Calculated properties

Formula & Symmetry & System & Method & Remark & Result & measured \\
\hline
cubic SnCa$_{3}$ & Pm$\bar{3}$m & - & DFT-LDA & doubtful: it includes the strain energy of another functional's geometry & ΔH$_{f}$ -0.48 eV atom⁻¹ & - \\
1T-palladium diselenide & - & +2% [0001] uniaxial strain, lateral dimensions fixed & DFT (r2SCAN) & - & density of states within about 0.2 eV of the Fermi energy 0.370 states/eV per atom; Fermi velocity averaged over the Fermi surface 4.724 10⁵ m/s; strain energy 0.971 meV per atom; σ (uniaxial, tension positive) 0.628 GPa & - \\
tetragonal IrMo$_{2}$Si$_{3}$ & P4/mmm & - & HSE03 & - & volume 13.4 Å3/atom & - \\
tetragonal Fe$_{2}$YMg$_{2}$ & I4/mmm & - & LAK & - & density of states within about 0.2 eV of the Fermi energy 0.638 states/eV per atom; spin polarisation in the vicinity of the Fermi level -26.50 %; max. atomic spin moment m$_{s}$ 2.783 μB & - \\
rhombohedral In$_{2}$Y$_{2}$Se & R$\bar{3}$m & - & DFT (r2SCAN) & - & density of states within about 0.2 eV of the Fermi energy 0.223 states/eV per atom; Drude plasma energy ħω_p averaged over directions 2.899 eV; ω$_{p}$ (basal plane) 2.570 eV; ħω_p,c 3.466 eV; ρ$_{0λ}$ averaged over transport directions 37.44 10⁻¹⁶ Ω m²; basal-plane ρλ 48.46 10⁻¹⁶ Ω m² & - \\
tetragonal Al$_{2}$TaHf & P4/mmm & - & PET-OMat-S (machine-learned potential) & - & elastic constant C$_{44}$ 114.0 GPa; ν (Hill average) 0.288 & - \\
SrNbO3 & P4/mbm & - & AM05 & doubtful: it includes the strain energy of another functional's geometry & total energy with respect to the I4/mcm structure -4.16 meV per atom & - \\
cubic Ba$_{2}$Sb & Fm$\bar{3}$m & - & HISS+SOC & - & volume 46.4 Å3/atom & - \\
TaPd6Al & P4/mmm & - & MACE-MPA-0 (machine-learned potential) & - & elastic constant C$_{44}$ 108.2 GPa; ν (Hill average) 0.304; polycrystalline longitudinal sound velocity 5.204 km/s; S-wave velocity of the polycrystalline material 2.759 km/s; Debye temperature (elastic) 370.0 K & - \\
D022 Pd$_{3}$V & I4/mmm & - & HISS & - & total magnetic moment per atom 0.68 μ_B/atom & - \\
rhombohedral Zn$_{2}$Cd$_{2}$CaTe$_{5}$ & R3m & - & PET-OMat-S (machine-learned potential) & - & elastic constant C$_{11}$ 48.13 GPa; elastic constant C$_{12}$ 26.07 GPa; elastic constant C$_{13}$ 21.99 GPa; elastic constant C$_{33}$ 66.54 GPa; elastic constant C$_{44}$ -6.37 GPa & - \\
tetragonal Au$_{4}$MnHf & P4/mmm & under an applied pressure of 8 GPa & DFT-LDA & - & total magnetic moment per atom 0.65 μ_B/atom & - \\
rhombohedral RhNiF$_{6}$ & R$\bar{3}$ & (0001) plane strained biaxially by -2.4% & sX-LDA & - & computed energy band gap 2.72 eV & - \\
rhombohedral AlIn$_{2}$ScN$_{4}$ & R$\bar{3}$m & under an applied pressure of 4 GPa & DFT (PBEsol) & - & frequency of the lowest Γ-point optical mode (negative values denote imaginary frequencies) 97.49 cm^-1; directionally averaged lattice thermal conductivity κ$_{L}$ at 300 K 8.722 W/m-K; κ$_{L}$ perpendicular to c at 300 K 9.524 W/m-K; c-axis lattice thermal conductivity at 300 K 7.118 W/m-K; lattice thermal conductivity (κ$_{xx}$ + κ$_{yy}$ + κ$_{zz}$)/3 at 300 K with one isotope per element 8.729 W/m-K & - \\
tetragonal ZnHg$_{2}$SeTe$_{2}$ & I$\bar{4}$m2 & - & DFT-LDA & - & arithmetic mean of the Voigt and Reuss shear moduli 17.44 GPa; E$_{VRH}$ 47.10 GPa; elastic constant C$_{11}$ 80.59 GPa; elastic constant C$_{12}$ 30.99 GPa; elastic constant C$_{13}$ 45.25 GPa; elastic constant C$_{33}$ 66.49 GPa & - \\
cubic BiIrS & P2$_{1}$3 & - & hybrid DFT (HSE06) & - & computed smallest direct gap 1.786 eV & - \\
rhombohedral sodium cobalt oxide (NaCoO$_{2}$) & R$\bar{3}$m & constrained to the NaInO$_{2}$ lattice & DFT-LDA & - & computed energy band gap 0.29 eV & - \\
tetragonal Al$_{3}$GaAu$_{4}$ & P4/mmm & constrained to the Rh$_{4}$GaAl$_{3}$ lattice & hybrid DFT (HSE06) & - & density of states within about 0.2 eV of the Fermi energy 0.260 states/eV per atom & - \\
WAg5 & R32 & - & DFT (PBEsol) & - & elastic constant C$_{33}$ 231.5 GPa; elastic constant C$_{44}$ 27.22 GPa; ν (Hill average) 0.371; polycrystalline longitudinal sound velocity 4.134 km/s; S-wave velocity of the polycrystalline material 1.869 km/s; Debye temperature (elastic) 247.2 K & - \\
γ-triphosphorus pentanitride & - & under an applied pressure of 4 GPa & TASK & - & computed smallest direct gap 4.576 eV & - \\
orthorhombic InTi$_{3}$B$_{4}$ & Pmmm & - & hybrid DFT (HSE06) & - & frequency of the lowest Γ-point optical mode (negative values denote imaginary frequencies) 138.7 cm^-1 & - \\
rhombohedral CrZnF$_{6}$ & R$\bar{3}$ & [0001] axis strained uniaxially by +1.2% & DFT (r2SCAN) & without LO-TO splitting & highest optical phonon frequency at Γ 642 cm^-1 & - \\
orthorhombic Cu$_{2}$SbTe & Amm2 & - & LDA+SOC & - & computed energy band gap 0.00 eV & - \\
tetragonal BiCu$_{3}$Te$_{4}$ & I4/mmm & - & DFT (PBEsol) & - & bulk modulus B 69 GPa & - \\
monoclinic lanthanum niobate (LaNbO$_{4}$) & P2/c & constrained to the LuNbO$_{4}$ lattice & DFT (r2SCAN) & - & computed energy band gap 4.09 eV & unstrained LaNbO4 (monoclinic fergusonite, C2/c): band gap = 4.35 eV (powder, UV-vis diffuse reflectance) \\
monoclinic ThNa$_{2}$Rb$_{2}$O$_{4}$ & C2/m & - & r2SCAN+D4 & - & static relative permittivity 9.5 & - \\
In2Al2P3Sb & R3m & - & PET-MAD-S 1.6 (machine-learned potential) & - & bulk modulus B 64 GPa & - \\
tetragonal Ca$_{2}$LiSbO & P4/mmm & - & MACE-MPA-0 (machine-learned potential) & without LO-TO splitting & highest optical phonon frequency at Γ 311 cm^-1 & - \\
orthorhombic WNbSi & Pnma & - & DFT (r2SCAN) & without LO-TO splitting & highest optical phonon frequency at Γ 454 cm^-1 & - \\
tetragonal RhAlTi$_{2}$ & P4/mmm & - & hybrid DFT (HSE06) & - & density of states within about 0.2 eV of the Fermi energy 0.750 states/eV per atom; Fermi velocity averaged over the Fermi surface 4.225 10⁵ m/s; elastic constant C$_{11}$ 161.3 GPa; elastic constant C$_{12}$ 163.7 GPa; elastic constant C$_{13}$ 145.7 GPa; elastic constant C$_{33}$ 229.7 GPa & - \\
CsPbBr3 & R-3c & - & DFT-LDA & - & volume 37.3 Å3/atom & CsPbBr3 (Pnma): volume = 39.66 Å³/atom (293 K, diffraction) \\
triclinic InTlBa$_{2}$Br$_{5}$Cl & P1 & - & MACE-MPA-0 (machine-learned potential) & - & volume 44.1 Å3/atom & - \\